When the neutral $\mathrm{V_{Ag}}$ defect (site 1 of 2) in BaAg$_{2}$GeSSe$_{3}$ (P1) (supercell of 32 atoms) is calculated with HSE06 hybrid DFT (remark: doubtful: the run may have ended in a false, metastable or unconverged electronic or spin state), the computed widest DOS gap near the Fermi level E$_{F}$ is 1.343 eV.
We ran HSE06 hybrid DFT on the neutral $\mathrm{O_{i}}$ defect in Hf$_{2}$GeSiO$_{8}$ (Cmmm) (supercell of 24 atoms) and found that its computed widest DOS gap near the Fermi level E$_{F}$ is 4.000 eV and its computed E$_{gap}$ (HOMO-LUMO) is 4.000 eV.
We ran r2SCAN meta-GGA on the (010) surface of YScGe$_{2}$ (Pmc2$_{1}$) (t$_{film}$ = 11.1 Å) and found that its E$_{surf}$ is 1.54 J/m^2.
We ran r2SCAN meta-GGA on the (101) surface of Cu$_{2}$ZnBr$_{4}$ (I$\bar{4}$2m) (t$_{film}$ = 5.0 Å) and found that its ionization energy is 5.59 eV.
When the neutral $\mathrm{Cu_{In}}$ defect in Pd$_{2}$CuIn (I4/mmm) (supercell of 32 atoms) is calculated with r2SCAN meta-GGA, the mean density of states in a window of roughly ±0.4 eV centred on E$_{F}$ is 0.263 states/eV per atom.
When SrLa5In4 (P4/mmm) is calculated with DFT (PBEsol), the mean density of states in a window of roughly ±0.2 eV centred on E$_{F}$ is 0.890 states/eV per atom, the arithmetic mean of the Voigt and Reuss shear moduli is 16.14 GPa, the aggregate Young's modulus Y (VRH) is 42.01 GPa, the elastic tensor component C$_{11}$ is 47.73 GPa, the elastic tensor component C$_{12}$ is 27.19 GPa and the elastic tensor component C$_{13}$ is 31.56 GPa.
When the (100) surface of CsK2OsO4 (I-4m2) (12.8 Å film) is calculated with DFT (PBEsol), the E$_{surf}$ is 0.37 J/m^2.
When CsRbH$_{2}$Br$_{2}$Cl$_{2}$ (C2) is calculated with PET-OMat-S (machine-learned potential), the S-wave velocity of the polycrystalline material is 1.250 km/s and the θ$_{D}$ from the mean sound velocity is 129.8 K.
When Pb substituting for In (9-fold site) in CoAuIn3 (P3m1) (1 in 18) is calculated with HISS, the mean density of states in a window of roughly ±0.4 eV centred on E$_{F}$ is 0.248 states/eV per atom.
When RhPt$_{2}$Pd$_{8}$ (C2/m) is calculated with BLYP, the mean density of states in a window of roughly ±0.4 eV centred on E$_{F}$ is 1.683 states/eV per atom.
When a neutral S vacancy (site 2 of 3) in Zn6S3Se2Te (P3m1) (36-atom cell, from the pure elements) is calculated with r2SCAN meta-GGA, the energy of formation is 4.08 eV.
We ran OFR2 on K$_{2}$Rb$_{3}$AuO$_{2}$Te (Pmm2) (remark: doubtful) and found that its conduction-band effective mass is 0.98 m₀.
We ran HSE06 hybrid DFT on SnGeSi$_{10}$ (Pmm2) and found that its computed widest DOS gap near the Fermi level E$_{F}$ is 0.800 eV and its computed E$_{gap}$ (HOMO-LUMO) is 0.800 eV.
We ran r2SCAN meta-GGA on Sr2CaPt7Si2 (C2/m) and found that its lattice constant a is 9.713 Å, its b-axis lattice constant is 5.613 Å and its lattice constant c is 8.847 Å.
We ran HSE06 hybrid DFT on GeSi$_{5}$ (Pmn2$_{1}$) and found that its computed energy band gap is 1.06 eV.
When Pd$_{4}$Se$_{2}$Te$_{5}$S (P1) is calculated with MS-PBEl, the mean density of states in a window of roughly ±0.4 eV centred on E$_{F}$ is 0.589 states/eV per atom.
When the $\mathrm{Ag_{In}}$ defect in B2 RhIn (1 of 16 replaced) is calculated with HISS, the mean density of states in a window of roughly ±0.4 eV centred on E$_{F}$ is 0.236 states/eV per atom.
When Pd5AgZn4 (P4/mmm) is calculated with r2SCAN meta-GGA, the mean density of states in a window of roughly ±0.2 eV centred on E$_{F}$ is 0.229 states/eV per atom.
We ran optB88-vdW on the $\mathrm{Ir_{Rh}}$ defect (12-fold site) in LaRh$_{6}$Sn$_{4}$ (P$\bar{6}$m2) (1 of 18 replaced) and found that its mean density of states in a window of roughly ±0.4 eV centred on E$_{F}$ is 0.500 states/eV per atom.
When Ga substituting for Si (next to 3 Ni and 6 Ti) in TiNiSi (P-62m) (1 in 9) is calculated with r2SCAN meta-GGA, the mean density of states in a window of roughly ±0.4 eV centred on E$_{F}$ is 0.624 states/eV per atom.
When the (001) surface of Pt$_{2}$Cu (I4/mmm) (t$_{film}$ = 22.3 Å) is calculated with r2SCAN meta-GGA, the mean nearest-neighbour (NN) spacing is 2.632 Å, the slab thickness between the outermost nuclei is 20.39 Å and the separation of the closest pair of atoms is 2.615 Å.
We ran DFT (PBEsol) on the $\mathrm{Bi_{Sb}}$ defect in La$_{6}$RhSb$_{2}$ (P31m) (1 of 6 replaced) and found that its substitution energy E$_{sub}$ is 0.48 eV.
When the $\mathrm{Ag_{Cd}}$ defect (site 2 of 3) in MgCdS$_{2}$ (P3m1) (1 of 9 replaced) is calculated with r2SCAN meta-GGA, the lattice constant a is 4.076 Å, the lattice constant c is 19.94 Å, the average nearest-neighbor distance at the 4-coordinate dopant site is 2.502 Å and the atomic volume change ΔΩ/Ω$_{0}$ is -0.529 %.
We ran HSE06 hybrid DFT on Sc4IrCu2In (C2/m) and found that its mean density of states in a window of roughly ±0.4 eV centred on E$_{F}$ is 0.485 states/eV per atom.
We ran PBEsol+DMFT on the neutral $\mathrm{O_{i}}$ defect in HfNb$_{2}$IrO$_{8}$ (Cmmm) (supercell of 24 atoms) and found that its largest long-lived d-shell local moment in the paramagnetic state is 0.000 μB and its largest instantaneous d-shell magnetic moment is 1.393 μB.
We ran HSE06 hybrid DFT on Ba$_{2}$BiSbO$_{6}$ (C2/m) and found that its computed energy band gap is 2.81 eV.
When the (110) surface of HfTiMoCu (P4mm) (t$_{film}$ = 4.6 Å) is calculated with DFT (PBEsol), the E$_{surf}$ is 2.08 J/m^2.
We ran DFT (PBEsol) on the $\mathrm{Se_{P}}$ defect in BaScP$_{2}$O$_{8}$ (P$\bar{3}$m1) (1 of 6 replaced) and found that its mean density of states in a window of roughly ±0.4 eV centred on E$_{F}$ is 0.575 states/eV per atom.
When Pb substituting for Ge (4-fold site) in BaIrGe3 (I4mm) (1 in 15) is calculated with HSE06 hybrid DFT, the mean density of states in a window of roughly ±0.4 eV centred on E$_{F}$ is 0.325 states/eV per atom.
As measured, MnCoSi (Pnma) has a volume of 12.34 Å³/atom (diffraction). When orthorhombic MnCoSi (Pnma) is calculated with DFT (PBEsol), the cell volume per atom is 11.4 Å³ per atom.
When the $\mathrm{Lu_{Y}}$ defect in y-Y$_{2}$Si$_{2}$O$_{7}$ (1 of 8 replaced) is calculated with HSE06 hybrid DFT, the computed widest DOS gap near the Fermi level E$_{F}$ is 7.038 eV and the computed E$_{gap}$ (HOMO-LUMO) is 7.038 eV.
We ran r²SCAN+D4 on the neutral $\mathrm{V_{Bi}}$ defect in Cs$_{5}$CuBi$_{2}$ (R$\bar{3}$m) (supercell of 32 atoms) and found that its total spin moment m$_{s}$ of the cell is 1 μB and its highest spin moment of any atom is 0.062 μB.